DFT results

With DFT (PBEsol), we obtain for Co<sub>3</sub>Si (I4/mcm, no. 140) an a-axis lattice constant of 4.763 Å, a unit-cell edge length c of 7.244 Å, a ρ of 8.279 g/cm³, a mean NN distance of 2.294 Å and a shortest nearest-neighbor distance of 2.265 Å.

With DFT (r2SCAN), we obtain for Pb substituting for Fe in Heusler FeCo2Ge (Fm-3m) (1 in 8) an a-axis lattice constant of 5.767 Å, a mean dopant-site bond length (CN = 8) of 2.593 Å and a change in cell volume per atom of 3.378 %.

Calculations on Sc<sub>2</sub>Te<sub>3</sub> (Immm, no. 71) with hybrid DFT (HSE06) yield an a-axis lattice constant of 4.092 Å, a unit-cell parameter b of 5.837 Å, a unit-cell edge length c of 12.79 Å, a ρ of 5.137 g/cm³, a mean NN distance of 2.901 Å and a shortest nearest-neighbor distance of 2.899 Å. Experimentally, Sc2Te3 (Sc2Te3 type, rhombohedral, R-3m) has a density of 5.26 g/cm³ (298 K).

Calculations on Co substituting for Ni in GdNiP (P63/mmc) (1 in 12) with DFT (PBEsol) yield an a-axis lattice constant of 3.874 Å, a unit-cell edge length c of 15.44 Å, a mean dopant-site bond length (CN = 3) of 2.228 Å and a change in cell volume per atom of -0.053 %.

Calculations on Ti-site Hf (Hf<sub>Ti</sub>) (14-fold site) in Ti<sub>2</sub>Sn (P6<sub>3</sub>/mmc, no. 194) (1 in 24) with DFT (r2SCAN) yield an a-axis lattice constant of 4.740 Å, a unit-cell edge length c of 5.633 Å, a mean dopant-site bond length (CN = 14) of 3.057 Å and a change in cell volume per atom of 0.703 %.

Calculations on Pd-site In (In<sub>Pd</sub>) (13-fold site) in Zr<sub>3</sub>Pd<sub>2</sub>Zn (P4mm, no. 99) (1 in 8) with DFT (r2SCAN) yield an a-axis lattice constant of 3.273 Å, a unit-cell edge length c of 10.56 Å, a mean dopant-site bond length (CN = 13) of 3.022 Å and a change in cell volume per atom of 1.952 %.

Calculations on Na<sub>2</sub>PdNiO<sub>4</sub> (P2/m, no. 10) with DFT (r2SCAN) yield an a-axis lattice constant of 5.318 Å, a unit-cell parameter b of 3.050 Å, a unit-cell edge length c of 5.495 Å and a conventional unit cell angle β of 108.7 degrees.

With DFT (r2SCAN), we obtain for Ag-site Zn (Zn<sub>Ag</sub>) in Ag<sub>2</sub>CdSnS<sub>3</sub>Se (Cm, no. 8) (1 in 8) an a-axis lattice constant of 8.296 Å, a unit-cell parameter b of 8.220 Å, a unit-cell edge length c of 7.228 Å, a mean dopant-site bond length (CN = 4) of 2.394 Å and a change in cell volume per atom of -0.419 %.

With DFT (PBEsol), we obtain for Cu-site Ag (Ag<sub>Cu</sub>) in BaCuSn (P-6m2, no. 187) (1 in 8) an a-axis lattice constant of 4.479 Å, a unit-cell edge length c of 5.055 Å, a mean dopant-site bond length (CN = 3) of 2.726 Å and a change in cell volume per atom of 1.202 %.

With DFT (r2SCAN), we obtain for Al-site Mg (Mg<sub>Al</sub>) in D0c Pt<sub>3</sub>Al (12.5% Mg) an a-axis lattice constant of 5.481 Å, a unit-cell edge length c of 7.880 Å, a mean dopant-site bond length (CN = 12) of 2.786 Å and a change in cell volume per atom of 0.316 %.

With r2SCAN+D3(BJ), we obtain for S-site Se (Se<sub>S</sub>) (site 8 of 8) in ordered Hf<sub>0.25</sub>Zr<sub>0.5</sub>Ti<sub>0.25</sub>S<sub>2</sub> (P1, no. 1) (1 in 16) an a-axis lattice constant of 3.610 Å, a unit-cell parameter b of 6.251 Å, a unit-cell edge length c of 12.21 Å, a mean dopant-site bond length (CN = 3) of 2.661 Å and a change in cell volume per atom of 0.716 %.

With DFT (PBEsol), we obtain for a (001) surface slab of RuIr<sub>3</sub>Co (about 10 Å thick (on the ordered crystal's own axes)) an a-axis lattice constant of 2.694 Å, a unit-cell parameter b of 9.737 Å, a mean NN distance of 2.569 Å and a thickness d from the bottommost to the topmost atom of 8.159 Å.

With DFT (r2SCAN), we obtain for RuCo2Ni3Al6 (Pmm2) an a-axis lattice constant of 2.936 Å, a unit-cell parameter b of 5.763 Å and a unit-cell edge length c of 8.468 Å.

Calculations on Si-site Ni (Ni<sub>Si</sub>) in beta-Sr<sub>2</sub>SiO<sub>4</sub> (P2<sub>1</sub>/c, no. 14) (1 in 4) with hybrid DFT (HSE06) yield an a-axis lattice constant of 5.721 Å, a unit-cell parameter b of 7.109 Å, a unit-cell edge length c of 11.04 Å, a mean dopant-site bond length (CN = 4) of 1.779 Å and a change in cell volume per atom of 1.428 %.

With DFT (r2SCAN), we obtain for Fe-site Mo (Mo<sub>Fe</sub>) (site 1 of 3) in Fe<sub>3</sub>Co<sub>5</sub> (P4mm, no. 99) (1 in 12) an a-axis lattice constant of 2.835 Å, a unit-cell edge length c of 11.39 Å, a mean dopant-site bond length (CN = 8) of 2.505 Å and a change in cell volume per atom of 1.451 %.

With DFT (PBEsol), we obtain for a (111) film of CoPt3 (about 11 Å thick) an a-axis lattice constant of 5.417 Å, a mean NN distance of 2.657 Å and a thickness d from the bottommost to the topmost atom of 8.840 Å.

Calculations on BaCdAsF (P4/nmm, no. 129) with DFT (PBEsol) yield an a-axis lattice constant of 4.380 Å, a unit-cell edge length c of 9.462 Å, a ρ of 6.289 g/cm³, a mean NN distance of 2.701 Å and a shortest nearest-neighbor distance of 2.640 Å. When BaCdAsF (P4/nmm) is measured, a = 4.401 Å (powder).

Calculations on Bi-site Se (Se<sub>Bi</sub>) (site 2 of 2) in BaBiO<sub>3</sub> (P-1, no. 2) (1 in 6) with DFT (PBEsol) yield an a-axis lattice constant of 6.091 Å, a unit-cell parameter b of 6.093 Å, a unit-cell edge length c of 6.124 Å and a change in cell volume per atom of -1.589 %.

With DFT (r2SCAN), we obtain for Rb2SiS3 (C2/m) an a-axis lattice constant of 13.34 Å, a unit-cell parameter b of 6.896 Å and a unit-cell edge length c of 9.615 Å.

With DFT (r2SCAN), we obtain for P substituting for Te in wurtzite ZnTe (P63mc) (1 in 18) an a-axis lattice constant of 4.280 Å, a unit-cell edge length c of 7.055 Å, a mean dopant-site bond length (CN = 4) of 2.326 Å and a change in cell volume per atom of -2.152 %.

Calculations on Ni-site Pt (Pt<sub>Ni</sub>) in MnNiP (P-62m, no. 189) (11.1% Pt) with DFT (PBEsol) yield an a-axis lattice constant of 5.841 Å, a unit-cell edge length c of 3.430 Å, a mean dopant-site bond length (CN = 4) of 2.344 Å and a change in cell volume per atom of 2.675 %.

Calculations on Sn-site Mo (Mo<sub>Sn</sub>) in NiAs-type SnCu (P6<sub>3</sub>/mmc, no. 194) (1 in 16) with DFT (r2SCAN) yield an a-axis lattice constant of 4.128 Å, a unit-cell edge length c of 4.993 Å, a mean dopant-site bond length (CN = 6) of 2.695 Å and a change in cell volume per atom of -0.924 %.

With DFT (PBEsol), we obtain for Ca<sub>3</sub>Mg<sub>4</sub>Sc (P4/mmm, no. 123) an a-axis lattice constant of 3.759 Å and a unit-cell edge length c of 15.93 Å.

With hybrid DFT (HSE06), we obtain for Sc-site La (La<sub>Sc</sub>) (site 2 of 2) in Sc<sub>2</sub>S<sub>3</sub> (Fddd, no. 70) (12.5% La) an a-axis lattice constant of 7.660 Å, a unit-cell parameter b of 10.67 Å, a unit-cell edge length c of 22.25 Å, a mean dopant-site bond length (CN = 6) of 2.803 Å and a change in cell volume per atom of 6.446 %.